Calculated properties

At the HSE06 with r2SCAN's spin-orbit shift level, ScOBr on BiTeBr shows a calculated band gap of BiTeBr of 1.41 eV and a calculated band gap of ScOBr of 4.83 eV. At the r2SCAN with HSE06 band edges level, an YZn gate on a-HfO2 (remark: a learned potential made the glass; doubtful) shows a Schottky barrier height for holes of 4.64 eV. According to HSE06 + spin-orbit coupling, InP/AlAs grown on In0.75Ga0.25P(001) has a conduction band offset Ec(AlAs) − Ec(InP) of 0.309 eV, a valence band offset Ev(InP) − Ev(AlAs) of 0.101 eV, a calculated band gap of InP of 1.41 eV and a calculated band gap of AlAs of 1.82 eV. Experiment gives Al2O3 (C2/m) a band gap of 7.4 eV (θ). According to r2SCAN, theta-Al2O3 in #12 has a calculated band gap Eg of 5.55 eV. According to r2SCAN, amorphous SiO2/HfO2 with a mixed-oxide dipole layer (75% Y, 25% Ce) (remark: a learned potential made the glass) has a threshold voltage shift of -0.280 V, an increase in stack thickness of 2.65 Å and a formation energy E_f per cation (crystalline oxide reference) of 0.133 eV. Measurements on AlPO4 (P3121) find a volume of 12.86 Å³/atom (diffraction). At the r2SCAN level, AlPO4 in P6222 shows a cell volume per atom of 14.2 Å³/atom. At the r2SCAN+rVV10 level, Fm-3m Au(100) on I4/m Nb4N5(100) shows a work of separation of 1.95 J/m², a minimum distance across the interface d_min of 2.32 Å and a contact potential of 2.01 eV. According to r2SCAN+rVV10, P63/mmc Pm(0001) on Pnnm CaBr2(110) (remark: this method failed a lab check: work of separation) has a work of separation of 0.684 J/m². At the r2SCAN+rVV10 with HSE06 band edges level, the SnNb2O6(100) [C2/c]/WSe2(0001) [P63/mmc] heterojunction shows a valence band offset Ev(SnNb2O6) − Ev(WSe2) of -0.553 eV and a conduction band offset Ec(SnNb2O6) − Ec(WSe2) of 0.512 eV. According to HSE06 with r2SCAN's spin-orbit shift, SnSe2 on GeS has a calculated band gap of GeS of 2.38 eV and a calculated band gap of SnSe2 of 1.45 eV. According to LDA against the same mixture relaxed again, YPm2Si2 in #127 (compare: mixture) has a LDA decomposition energy (compound minus competing-phase mixture) of -56 meV/atom. According to r2SCAN+rVV10, PtSe2(0001) [P-3m1]/Bi2O2S(110) [Pnnm] (remark: this method failed a lab check: work of separation) has a work of separation of 0.339 J/m². At the r2SCAN+rVV10 with HSE06 band edges level, LaYO3(100) [Pnma] covered by LuPd(110) [Pm-3m] (remark: this method failed a lab check: a barrier's change between two metals on one substrate) shows a Schottky barrier height for electrons of 1.73 eV and a Schottky barrier height for holes of 4.63 eV. At the r2SCAN+rVV10 with HSE06 band edges level, P-6m2 WC(10-10) on I-4 Cu2ZnSnSe4(100) (remark: this method failed a lab check: a barrier's change between two metals on one substrate) shows a Schottky barrier height for electrons of 0.150 eV and a Schottky barrier height for holes of 0.613 eV. At the HSE06 + spin-orbit coupling level, InAsP (50% P)/InP grown on InP(001) shows a conduction band offset Ec(InP) − Ec(InAs0.5P0.5) of 0.232 eV, a valence band offset Ev(InAs0.5P0.5) − Ev(InP) of 0.318 eV, a calculated band gap of InAs0.5P0.5 of 0.834 eV and a calculated band gap of InP of 1.38 eV. According to r2SCAN, orthorhombic Pt3Si has a compression modulus of 221 GPa.